Computed values

ZnRb2GeTe4 (C2/c) was studied in HSE06 hybrid DFT, where its volume equals 38 Å³/atom.

Within r2SCAN meta-GGA, Ga8Ge (I4/mmm) is found to have a volume of 18 Å³/atom.

Within r2SCAN meta-GGA, CuMg4 (P4/mbm) is found to have a volume of 20 Å³/atom.

Within r2SCAN meta-GGA, YFeGa (Imma) is found to have a volume of 18 Å³/atom.

BiBa3NaO6 (R-3c) was studied in r2SCAN meta-GGA, where its volume equals 17 Å³/atom.

Within r2SCAN meta-GGA, Pt8Ge (I4/mmm) is found to have a volume of 15 Å³/atom.

Within r2SCAN meta-GGA, Ti2Ni3Zn (P-3m1) is found to have a volume of 13 Å³/atom.

Within HSE06 hybrid DFT, BeTe (Fm-3m) is found to have a volume of 19 Å³/atom.

Within r2SCAN meta-GGA, Mg2ThSi2 (P4/mmm) is found to have a volume of 21 Å³/atom.

Within r2SCAN meta-GGA, HgCaO2 (R-3m) is found to have a volume of 17 Å³/atom.

Within r2SCAN+U, Mo3Zn2Li2O12 (Pnma) is found to have a volume of 12 Å³/atom.

wurtz-kesterite copper zinc silicon sulfide was studied in r2SCAN+rVV10, where its volume equals 18 Å³/atom. As measured, Cu2ZnSiS4 (Pmn21) has a volume of 18.26 Å³/atom (296 K, diffraction).